Simulation summary

When Sr3GeO5 [P4/ncc] is calculated with r2SCAN, the calculated VBM–CBM gap is 3.7 eV.
When WSe2:Nb (30% WS2, [Nb] = 10^20.62 cm⁻³, growth temperature 950 °C, anion share 0.7) is calculated with our DFT code (r2SCAN) (remark: an upper limit), the log10 of the compensating charge density in cm⁻³ is 12.
We ran HSE06 on KInO2 [R-3m, no. 166] and found that its calculated VBM–CBM gap is 3.7 eV.
When CrVO4-type InPO4 [Cmcm] is calculated with HSE06, the calculated smallest valence-to-conduction band separation at the same k-point is 4.75 eV.
We ran r2SCAN on MgMnAu4Zn2 [R-3m, no. 166] and found that its formation energy is -0.4 eV atom⁻¹.
We ran VASP (PBEsol) on SnO, doped with 10^19.15 cm⁻³ Li, grown at 680 °C with anion share 1 and found that its log10 hole carrier concentration (cm-3) is 19.43, its acceptor level above the valence band maximum is 0.0606 eV and its supersaturation Δμ is -0.175 eV.
We ran PET-MAD on the (101) surface of LaCuGa [Pnma] and found that its non-dissociative N2 adsorption energy for structures optimised and evaluated with a machine-learning interatomic potential is -0.60 eV.
We ran r2SCAN on GdCuO3 [R-3c] and found that its V/N is 11 Å3/atom.
When HfTaN2 [R-3m, no. 166] is calculated with r2SCAN, the formation energy is -1.4 eV atom⁻¹.
When Yb2SbH [P4/nmm, no. 129] is calculated with r2SCAN+rVV10, the formation energy is -1.1 eV atom⁻¹.
We ran r2SCAN+rVV10 on AcPd(111) surface [Cmcm, no. 63] and found that its surface energy σ is 1.0 J/m².
We ran r2SCAN+rVV10 on MgAl2Se2S2 [R-3m, no. 166] and found that its V/N is 20 Å3/atom.
We ran VASP (PBE) and PyCCE on the NV defect (q = −1) in 3C-SiC with strain components of +1%, +1% and 0% and isotopic fractions of 2.4% carbon-13 and 1.05% silicon-29 and found that its isotropic hyperfine coupling of ¹³C at C1 is 38.2 MHz, its nuclear memory count per defect centre is 0.376 and its T2,Ramsey is 2.73 µs.
We ran r2SCAN on NaNi2As2 [C2/m, no. 12] and found that its calculated VBM–CBM gap is 0.0 eV.
When Ba11Te3S6F4 [R-3m, no. 166] is calculated with r2SCAN+rVV10, the D_calc is 4.71 g/cm^3, the energy relative to competing phases is 42 meV atom⁻¹ and the energy of cohesion is 5.01 eV atom⁻¹.
We ran our DFT code (r2SCAN) on a crystal of CdTe grown at anion share 1 and a temperature of 1000 °C, with sodium doping of 10^17.75 per cm³ (remark: in holes, at the solubility limit) and found that its log₁₀ of the upper limit on doping in cm⁻³ is 19.81.
We ran HSE06 on ordered In0.25Al0.75N [Pmn2_1, no. 31] and found that its calculated smallest valence-to-conduction band separation at the same k-point is 3.93 eV.
We ran PBEsol on Dy3ScV4O16 [P-4m2, no. 115] (remark: 4f levels left out) and found that its calculated VBM–CBM gap is 2.8 eV.
When the Zn recoil in GaSb is calculated with VASP (LDA), the recombination barrier is 0.0638 eV and the relaxation volume Ω_rel of the pair is -9.59 Å³.
When Ta2NbBi [P4/mmm] is calculated with r2SCAN+rVV10, the calculated VBM–CBM gap is 0.0 eV.
When Ba(Cs) in Cs2CuI3 [Cmcm, no. 63] is calculated with HSE06, the defect acceptor charge transition level (CTL) relative to EV from the HSE06 hybrid functional is 3.79 eV.
We ran r2SCAN on PbTiF6 [R-3] and found that its formation energy is -3.3 eV atom⁻¹.
When bridgmanite (MgSiO3) [Pnma] is calculated with r2SCAN, the D_calc is 4.10 g/cm^3, the energy relative to competing phases is 201 meV atom⁻¹ and the energy of cohesion is 5.85 eV atom⁻¹. Experimentally, it has a density of 4.108 g/cm³ (orthorhombic perovskite, single crystal, 298 K).
When Y2TiSnO7 [Imma] is calculated with an optimally tuned hybrid (PBE-based, with a spin-orbit correction), the calculated difference between the minimum direct gap and the fundamental gap with the optimally tuned hybrid functional is 0.22 eV.
When Pb3ZnSnGe4O14 [P1, no. 1] is calculated with a hybrid's calculation of manganese's light (HSE06 ΔSCF on r2SCAN+U's structure, scaled to measurement), the Mn²⁺ emission energy is 1.67 eV.
When Os3Pt/Ru(0001) at 300 °C and 100 Pa is calculated with our DFT code (PBE) (remark: counted from water less hydrogen), the energy of adsorbed oxygen is -0.21 eV.
When orthorhombic SiS2 [Ibam] is calculated with DD-r2SCANH, the calculated VBM–CBM gap is 5.2 eV.
When Hf2N2Te [P-3m1] is calculated with r2SCAN, the formation energy is -1.6 eV atom⁻¹.
We ran r2SCAN+rVV10 on AcAlF6(11-20) surface [R-3, no. 148] and found that its surface energy σ is 0.7 J/m².
When Y2Mg2Nb3B12(0001) surface [R-3m, no. 166] is calculated with RPBE (remark: on (0001), nearest to Mg), the dissociative adsorption barrier of gas-phase H2 (RPBE) is 0.79 eV, the RPBE transition-state energy for H2 dissociation is 0.79 eV and the final-state energy EFS for H2 dissociation (adjacent fragments, RPBE) is -0.59 eV.
We ran vdW-DF-cx on Hf2Br6Cl [P-1, no. 2] and found that its formation energy is -1.4 eV atom⁻¹.
We ran r2SCAN+rVV10 on RaAuAs(11-22) surface [P-6m2, no. 187] and found that its WF is 3.1 eV.